Computed values

Crystal  Space group  Case  Functional  Remark  Result  expt.
cubic iridium platinum silicide IrPtSi  F-43m, No. 216  Si-site As, on 1 of 8 sublattice sites  PET-MAD-S 1.6 (machine-learned potential)  -  substitution energy 1.84 eV  -
WMoSTe3  P3m1  neutral S-on-Te antisite (site 6 of 6), 48-atom cell  rVV10  -  calculated gap between the highest occupied and lowest unoccupied levels 0.000 eV  -
orthorhombic Ag2TlAsS4  I222, No. 23  (010) slab, d_slab = 13.6 Å  r²SCAN  -  surface energy 0.19 J/m²  -
PdAu12Ag3  P4/mmm  neutral Au-on-Ag antisite (site 2 of 2), 32-atom cell, from the pure elements  GGA-PBEsol  -  formation enthalpy 0.17 eV  -
tetragonal RuCo2Cu intermetallic  I-4m2, No. 119  neutral Cu vacancy, pure-element reservoirs, 36-atom supercell  PET-OMat-S (machine-learned potential)  -  formation enthalpy 1.52 eV  -
hexagonal thallium indium antimonide TlInSb4  P6/mmm, No. 191  neutral Sb antisite on the Tl site, pure-element reservoirs, 36-atom supercell  r²SCAN  doubtful  formation enthalpy 1.23 eV  -
tetragonal beryllium silver tin selenide BeAg2SnSe4  I-4, No. 82  (100) slab, d_slab = 5.9 Å  N12-SX  doubtful: it includes the strain energy of another functional's geometry  surface energy 0.50 J/m²  -
orthorhombic Ca2MgPd2 intermetallic  Immm, No. 71  (100) slab, d_slab = 10.8 Å  GGA-PBEsol  -  DOS near E_F (about ±0.2 eV) 0.487 states/eV per atom  -
tetragonal ordered Ba2.5Ca0.5Mg2  P4/mmm, No. 123  (101) slab, d_slab = 12.6 Å  GGA-PBEsol  -  surface energy 0.53 J/m²  -
monoclinic palladium selenide Pd3Se4  C2/m, No. 12  -  r²SCAN  -  Debye temperature from elastic constants 219.6 K  -
monoclinic In5AlP4Sb2  Pm, No. 6  -  r²SCAN  -  heat of formation -0.31 eV/atom  -
hexagonal calcium palladium antimonide Ca2Pd6Sb3  P-62m, No. 189  (10-10) slab, d_slab = 6.6 Å  HSE06  -  DOS near E_F (about ±0.2 eV) 0.521 states/eV per atom  -
TiNb2Mn3  P4/mmm  (110) surface, 4.2 Å film  r²SCAN  doubtful: it includes the strain energy of another functional's geometry  surface energy 2.18 J/m²  -
tetragonal TaMnGa2 intermetallic  P4/mmm, No. 123  neutral He at an interstitial site, pure-element reservoirs, 32-atom supercell  r²SCAN  -  formation enthalpy 3.08 eV  -
trigonal Pd7Au2 intermetallic  P-31m, No. 162  neutral Pd antisite on the Au site, supercell size: 27 atoms, chemical potential limit: Au-rich  r2SCAN+SOC  -  formation enthalpy 0.23 eV  -
monoclinic iron niobium oxide Fe2Nb2O7  C2/m, No. 12  (010) slab, d_slab = 4.0 Å  HSE06  -  calculated E_gap 2.75 eV  -
A15 Nb3Pt  Pm-3n  -  r²SCAN  -  a 5.171 Å  a = 5.154 Å (polycrystal, X-ray Debye-Scherrer)
triclinic ordered PtSe1.8Te0.2  P1, No. 1  Pt-site Bi (site 5 of 5), on 1 of 10 sublattice sites  r2SCAN+rVV10  -  substitution energy 1.46 eV  -
Ir  P63/mmc  (0001) surface, 11.1 Å film  WC  doubtful: it includes the strain energy of another functional's geometry  surface energy 2.67 J/m²  -
tetragonal lithium strontium ruthenium oxide LiSr2RuO6  I4/m, No. 87  -  SevenNet-l3i5 (machine-learned potential)  -  atomic volume 12.3 Å3/atom  -
cubic Zr2Ag3PdSn2 intermetallic  Pn-3m, No. 224  -  HSE06  -  calculated E_gap 0.00 eV  -
tetragonal PdNiCu intermetallic  I4mm, No. 107  (110) slab, d_slab = 3.7 Å  GGA-PBEsol  -  E_vac − E_F 5.09 eV  -
pyrite palladium dinitride  Pa-3, No. 205  (001) slab, d_slab = 9.7 Å  HSE06  -  calculated E_gap 0.16 eV  -
tetragonal tantalum ruthenium silicide TaRu5Si4  P4/mmm, No. 123  (101) slab, d_slab = 11.4 Å  r²SCAN  -  mean nearest-neighbour distance 2.445 Å; z_max − z_min of the slab's atomic positions 10.62 Å; shortest nearest-neighbor distance 2.347 Å  -
Sn4SbP2  R-3m  (11-20) surface, 10.2 Å film  r²SCAN  -  E_vac − E_F 4.34 eV  -
rhombohedral CaCu2Al intermetallic  R3m, No. 160  (11-20) slab, d_slab = 4.2 Å  GGA-PBEsol  -  surface energy 1.18 J/m²  -
WRh3  P63/mmc  In substituting for Rh, 1 in 18  HSE06  doubtful: the average over energy may be far from the value at the Fermi level itself, and can even change the other way  DOS near E_F (about ±0.4 eV) 0.471 states/eV per atom  -
LuY2Fe3Co6  R-3m  -  GGA-PBEsol  doubtful: the cell and its end members may not have kept one structure  enthalpy of mixing ΔH_mix from the R-3m end members LuY2Fe9 and LuY2Co9 -30.71 meV atom⁻¹  -
hexagonal yttrium cobalt germanide Y2Co3Ge  P6_3/mmc, No. 194  (10-10) slab, d_slab = 9.0 Å  HSE12s  -  DOS near E_F (about ±0.2 eV) 0.308 states/eV per atom; spin polarization near the Fermi level 35.92 %  -
tetragonal RuRh3 intermetallic  I4/mmm, No. 139  (100) slab, d_slab = 3.8 Å  r²SCAN  -  mean nearest-neighbour distance 2.497 Å; z_max − z_min of the slab's atomic positions 2.719 Å; shortest nearest-neighbor distance 2.465 Å  -
InI2 (indium(I) tetraiodoindate(III))  -  film, in (001) orientation,, ≈11-Å-thick layer  HSE12  -  IP 6.48 eV  -
MgPtCuIn  F-43m  (110) surface, 6.7 Å film  HSEsol  -  E_vac − E_F 4.38 eV  -